DFT results

Calculations on Cr2C (space group I4/mcm) with r2SCAN yield a mean atomic volume of 8.9 A^3/atom. With WC, we obtain for a neutral Pd-on-In antisite (14-fold site) in CaPd6In6 (space group C2/m) (26-atom cell, from the pure elements) (remark: doubtful: it includes the strain energy of another functional's geometry) an energy of formation of 0.61 eV. Calculations on a neutral Cl vacancy defect (6-fold site) in RbCuCl3 (space group I4/mmm) (periodic cell with 40 atoms) with r2SCAN yield an avg. 1NN radial relaxation around the defect (+ outward, − inward) of 0.120 angstrom and a largest displacement of a host atom of 0.411 angstrom. Calculations on a Hf3PTe3(010) slab (space group P21/m) (3.8 Å thick film) with r²SCAN+SOC (remark: doubtful: it includes the strain energy of another functional's geometry) yield a specific surface energy of 0.83 J/m2. With HSE06, we obtain for a neutral Cu vacancy defect (site 1 of 2) in AgCu2BiF8 (space group I-4) (periodic cell with 24 atoms) (remark: doubtful) a calculated largest eigenvalue gap in the neighborhood of the Fermi level of 2.409 eV. With r2SCAN, we obtain for Y2IrRh3Ge4 (space group C222) a length of lattice vector a of 5.818 angstrom, a unit-cell edge length b of 5.820 angstrom and a c-axis length of 10.30 angstrom. Calculations on BaSi4O9 (space group P-6c2) with PBEsol+D3(BJ) (remark: doubtful: it includes the strain energy of another functional's geometry) yield a ΔHf of -2.92 eV atom⁻¹. Calculations on substitutional Ir on the Rh site in Sr3Au2Rh2Ge4 (space group C2/m) (1 of 6 replaced) with r2SCAN yield a substitution energy of 0.25 eV. Calculations on substitutional Al on the Ni site (site 1 of 2) in CoPt3Ni2Si6 (space group P4mm) (1 of 8 replaced) with PBEsol yield a N(E) within ~0.4 eV of EF of 0.351 states/eV per atom. Calculations on WMo3Se8 (space group Cm) with rev-vdW-DF2 yield a density of 7.431 g/cm3, a mean distance to the closest neighbouring atom of 2.540 angstrom, a length of lattice vector a of 13.15 angstrom, a unit-cell edge length b of 3.307 angstrom, a c-axis length of 11.46 angstrom and a β (conventional cell) of 98.35 degrees. Calculations on a neutral Ni-on-W antisite in WCoNi2 (space group I-4m2) (32-atom cell, from the pure elements) with SevenNet-0 (machine-learned potential) yield an energy of formation of 0.72 eV. With rev-vdW-DF2, we obtain for substitutional Zn on the Cu site in rhombohedral ScCuO2 (1 of 7 replaced) a calculated largest eigenvalue gap in the neighborhood of the Fermi level of 1.404 eV and a calculated energy separation between the highest filled and lowest empty states of 0.000 eV. Measurements on undoped ScCuO2 (3-layer polytype, R-3m) find an optical gap of 3.88 eV (powder, UV-vis absorption spectra). Calculations on NiB2SiO6 (space group R-3) with r2SCAN yield a length of lattice vector a of 4.477 angstrom and a c-axis length of 13.90 angstrom. Calculations on Au3Ge2 (space group P-1) with LDA yield a N(E) within ~0.2 eV of EF of 0.333 states/eV per atom. Calculations on a Mg2Pd5Al(100) slab (space group Pbam) (13.5 Å thick film) with PBEsol yield a work function Φ of 4.16 eV. Calculations on a 2D sheet of GaCl3 with BLYP+D3 yield a mean in-plane stiffness (2D Young's modulus) of 28.67 N/m. With r2SCAN, we obtain for the (110) surface of BaCa2Mg (space group P4/mmm) (8.3 Å film) a N(E) within ~0.2 eV of EF of 1.243 states/eV per atom. Calculations on LaY2IrO7 (space group Cmcm) with r²SCAN+rVV10 (remark: doubtful: it includes the strain energy of another functional's geometry) yield a ΔHf of -2.99 eV atom⁻¹. Calculations on a neutral Cd-on-Mg antisite in Mg2Cd3S5 (space group Imm2) (30-atom cell) with HSE06 yield a calculated largest eigenvalue gap in the neighborhood of the Fermi level of 2.683 eV and a calculated energy separation between the highest filled and lowest empty states of 2.683 eV. With PBEsol, we obtain for TiCo8 (space group I4/mmm) (remark: without LO-TO splitting) a highest phonon wavenumber at q = 0 (without LO–TO splitting) of 273 cm^-1. Calculations on a Hf2Au3(110) slab (space group P4/nmm) (9.9 Å thick film) with LDA yield a work function Φ of 4.76 eV. Calculations on KRbAsOF5 (space group Imm2) with SevenNet-l3i5 (machine-learned potential) yield a mean atomic volume of 18.0 A^3/atom. Calculations on a 2D sheet of CaS2O6 (space group R3) (2-layer slab) with OFR2 yield a CBM depth below vacuum of 2.24 eV. With r²SCAN+rVV10, we obtain for a 2D sheet of Bi2SSeI2 (space group Pm) (2-layer slab) an electron effective mass of 0.26 m₀. With PBEsol+DMFT, we obtain for a BaVF6(11-20) slab (space group R-3m) (7.4 Å thick film) a largest long-lived d-shell local moment in the paramagnetic state of 1.006 Bohr magnetons, a max. instantaneous d moment of 1.408 Bohr magnetons and a quasiparticle mass enhancement of 3.453. With SG4, we obtain for a Pt3S2Se2Te2(010) slab (space group Cm) (7.7 Å thick film) a N(E) within ~0.2 eV of EF of 0.408 states/eV per atom. With SG4, we obtain for RbAg3Se2 (space group P-3m1) a C33 of 7.26 GPa, a C44 of 9.47 GPa, a Poisson's ratio (Voigt–Reuss–Hill average) of 0.222, a polycrystalline longitudinal sound velocity of 2.003 km s⁻¹, a S-wave velocity of the polycrystalline material of 1.197 km s⁻¹ and a ΘD (elastic) of 126.5 K. With r2SCAN, we obtain for Cs2AgAuBr2Cl4 (space group Fmmm) a density of 4.630 g/cm3, a mean distance to the closest neighbouring atom of 2.667 angstrom, a length of lattice vector a of 10.43 angstrom, a unit-cell edge length b of 10.67 angstrom, a c-axis length of 11.24 angstrom and a mean nearest-neighbour (NN) separation for chlorine of 2.363 angstrom. Calculations on a Ti2NbCN2(110) slab (space group I4mm) (4.3 Å thick film) with HSE12+SOC (remark: doubtful: it includes the strain energy of another functional's geometry) yield a specific surface energy of 1.58 J/m2. Calculations on a neutral Mn vacancy defect in BaMg2MnSe4 (space group P21/m) (relative to the pure elements, supercell of 32 atoms) with N12 (remark: doubtful: it includes the strain energy of another functional's geometry) yield an energy of formation of 0.51 eV. Calculations on substitutional Ag on the Ni site in RhCo3Ni2Al6 (space group Fmmm) (1 of 4 replaced) with HSE06 yield a N(E) within ~0.4 eV of EF of 0.193 states/eV per atom, a spin polarization near EF of 13.21 %, a total spin moment ms of the cell of 7.983 Bohr magnetons and a largest atomic spin magnetic moment of 1.564 Bohr magnetons. Calculations on neutral Te on the Se site (site 1 of 3) in Nb2Se3Te (space group P-6m2) (periodic cell with 36 atoms) with HSE06+D3(BJ) yield a N(E) within ~0.4 eV of EF of 0.670 states/eV per atom.